Simulation summary

According to DFT (r2SCAN), Sn3GeSe8 [P2/m, No. 10] has an electron effective mass of 0.40 m_0.

According to DFT (r2SCAN), Pd2Se3S [P21, No. 4] (+1.5% (001) biaxial strain) has a computed electronic band gap of 0.00 eV.

According to DFT (LDA), 1T-TaS2 [P-3m1] (remark: without LO-TO splitting) has a highest phonon wavenumber at q = 0 (without LO–TO splitting) of 383 cm^-1. Experiment gives TaS2 (2H, P63/mmc) a highest zone-centre phonon of 404 cm⁻¹ (single crystal, 300 K, Raman spectroscopy).

At the DFT (r2SCAN) level, Eu4HgSnS6 [P-3m1, No. 164] (remark: doubtful: it includes the strain energy of another functional's geometry) shows a formation enthalpy of -1.71 eV per atom.

According to PET-OMAD-S (machine-learned potential), NbWO5 [I4mm, No. 107] (remark: without LO-TO splitting) has a highest phonon wavenumber at q = 0 (without LO–TO splitting) of 965 cm^-1.

At the GFN1-xTB (tight binding) level, hexagonal BN (-3% uniaxial deformation along [11-20]) shows an electron effective mass of 0.71 m_0.

According to revTPSS, gamma-TiCu [P4/nmm] has an electronic density of states near the Fermi level (within about 0.2 eV) of 0.617 states/eV per atom and an average band velocity magnitude at E_F of 3.816 10⁵ m/s.

According to WC, CoCuGe2 [Pmn21, No. 31] has a computed electronic band gap of 0.00 eV.

According to DFT-PBEsol, GaBO2Te [Cc, No. 9] has a unit cell dimension a of 7.587 Å, a lattice constant b of 9.304 Å, a c-axis length of 5.183 Å, a mass density of 5.361 g/cm^3, a ⟨d_NN⟩ of 1.769 Å and a lattice angle β of the conventional cell of 125.6 deg.

According to EAM (force field), Fe2CoAu [P4/mmm, No. 123] has a volume per atom of 12.5 Å^3/atom.

According to DFT-PBEsol, γ-P3N5 (-1.2% (001) biaxial strain) has a direction-averaged hole mass m_h (harmonic mean) of 1.002 m_0, a strain energy of 5.008 meV/atom and an average in-plane normal stress (+ tensile, − compressive) of -7.084 GPa.

According to DFT-PBEsol, LiCuBr2 [Pmn21] (on the lattice of LiCuCl2) has a ⟨d_NN⟩ of 2.382 Å and a mean distance d_avg of the 4 nearest atoms from the Br site of 2.482 Å.

At the DFT-PBE level, Cs2AgBiCl6 double perovskite (-2.4% (111) biaxial strain) shows an electron effective mass of 0.37 m_0.

According to PBE0, In5AlN6 [P31m, No. 157] has a computed minimum direct band gap of 1.975 eV.

At the DFT-PBEsol level, a 2D sheet of Mo2S3Se (+0.5% equibiaxial in-plane strain) shows an electron effective mass of 0.48 m_0.

According to DFT (r2SCAN), CsSn2AsBr2 [P-6m2, No. 187] (remark: without LO-TO splitting) has a highest phonon wavenumber at q = 0 (without LO–TO splitting) of 157 cm^-1.

At the DFT (LDA) level, InTe [Fm-3m, No. 225] (+1% (001) biaxial strain) (remark: without LO-TO splitting) shows a highest phonon wavenumber at q = 0 (without LO–TO splitting) of 103 cm^-1.

According to SevenNet-l3i5 (machine-learned potential), Pb2ZrTiO6 [R3m, No. 160] has an E − E(P4/mmm) of -40.35 meV/atom.

According to HSE06@PBE, AlBN2 [P-6m2, No. 187] (under 2 GPa) has a computed electronic band gap of 3.54 eV.

At the SevenNet-l3i5 (machine-learned potential) level, t-HfO2 shows a volume per atom of 11.3 Å^3/atom. Experimentally, HfO2 (P21/c) has a volume of 11.53 Å³/atom (diffraction).

At the DFT (LDA) level, a 2D sheet of VSn2S6 (-1% equibiaxial in-plane strain) shows an electron work function of 6.07 eV.

At the DFT (LDA) level, InF3 [Pm-3m, No. 221] (-3.6% (001) biaxial strain) shows a volume per atom of 15.9 Å^3/atom. Experimentally, unstrained InF3 (R-3c) has a volume of 15.19 Å³/atom (diffraction).

At the DFT-PBEsol level, Fe2PtNi5 [Pmm2] (+1% uniaxial strain along [001]) shows a volume per atom of 11.3 Å^3/atom.

At the GW (G0W0@PBE) level, rock-salt KBr [Fm-3m] shows a computed minimum direct band gap of 6.910 eV. Experimentally, KBr (Fm-3m) has a band gap of 7.5 eV.

At the PET-OMAD-S+D3(BJ) (machine-learned potential) level, BiPS4 [I-4, No. 82] (remark: without LO-TO splitting) shows a highest phonon wavenumber at q = 0 (without LO–TO splitting) of 527 cm^-1.

According to HSE06@PBE, RbCl [Pm-3m] (+1% biaxial strain in the (110) plane, other dimensions held) has a computed minimum direct band gap of 6.424 eV. In experiments on unstrained RbCl (Fm-3m), the band gap is 8.5 eV.

According to DFT (LDA), tetragonal GeO2 (under 2.5 GPa) has a volume per atom of 9.1 Å^3/atom. In experiments on GeO2 (P42/mnm) at ambient pressure, the volume is 9.20 Å³/atom (diffraction).

According to DFT (r2SCAN), WTiO4 [Cmmm, No. 65] (under 4 GPa) has a volume per atom of 10.6 Å^3/atom.

At the DFT-PBEsol level, Pt4Ge3Si3 [Pm, No. 6] shows a unit cell dimension a of 6.140 Å, a lattice constant b of 3.357 Å, a c-axis length of 16.09 Å, a mass density of 10.84 g/cm^3, a ⟨d_NN⟩ of 2.434 Å and a lattice angle β of the conventional cell of 90.06 deg.

At the DFT-PBEsol level, NaInTe2 [I4/mcm] shows a computed minimum direct band gap of 0.697 eV.

According to DFT-PBE, IrCu [P4/mmm] (remark: without LO-TO splitting) has a highest phonon wavenumber at q = 0 (without LO–TO splitting) of 238 cm^-1.

According to DFT-PBE, RuCo4Cu [C2/m] has a formation enthalpy of 0.15 eV per atom.